First-principles data

Q: What does PET-MAD-S 1.6 (machine-learned potential) give for tetragonal Cs5HBr4 in I4/m, No. 87?
A: The volume per atom is 46 Å^3/atom.

Task: estimate the DFT-PBEsol result for orthorhombic Na2V2Br5Cl in Amm2, No. 38 (remark: not the ground state; doubtful: two programs disagree under PBEsol).
Answer: volume per atom 28 Å^3/atom

Task: estimate the DFT-r2SCAN result for cubic Fe3Ge in Pm-3n, No. 223.
Answer: volume per atom 12 Å^3/atom
Experiment gives Fe3Ge (P63/mmc) a volume of 12.21 Å³/atom (diffraction).

Task: estimate the DFT-r2SCAN result for tetragonal Ga3BN2P2 in P-4m2, No. 115.
Answer: volume per atom 13 Å^3/atom

Q: What does BEEF-vdW give for trigonal Cd2HgS2Te in P3m1, No. 156?
A: The volume per atom is 30 Å^3/atom.

Q: What does rVV10 give for trigonal SnPbSi2Se6 in P312, No. 149?
A: The volume per atom is 28 Å^3/atom.

Q: What does AM05 give for CaMoO4 in P2/c?
A: The volume per atom is 13 Å^3/atom.
As measured, CaMoO4 (I41/a) has a volume of 12.99 Å³/atom (298 K, diffraction).

Q: What does DFT-PBEsol give for tetragonal LaRh2Si2N in I4/mmm, No. 139?
A: The volume per atom is 16 Å^3/atom.

Task: estimate the DFT-r2SCAN result for rocksaline MgMoN2 (+1.6% axial strain in the [11-20] direction).
Answer: volume per atom 10 Å^3/atom
As measured, unstrained MgMoN2 (P63/mmc) has a volume of 9.68 Å³/atom (298 K, diffraction).

Q: What does DFT-r2SCAN give for orthorhombic ZrSc in Pmma, No. 51 (3:3 superlattice)?
A: The volume per atom is 24 Å^3/atom.

Q: What does r²SCAN+D3(BJ)-ATM give for Ba2RuInO6 in Fm-3m (+1% biaxial strain in the (111) plane) (remark: not the ground state)?
A: The volume per atom is 14 Å^3/atom.
Experiment gives unstrained Ba2RuInO6 (P-3m1) a volume of 14.34 Å³/atom (diffraction).

Q: What does DFT-HSE06 give for L21 MnCo2Al (+2.4% isotropic strain within the (111) plane) (remark: doubtful)?
A: The volume per atom is 14 Å^3/atom.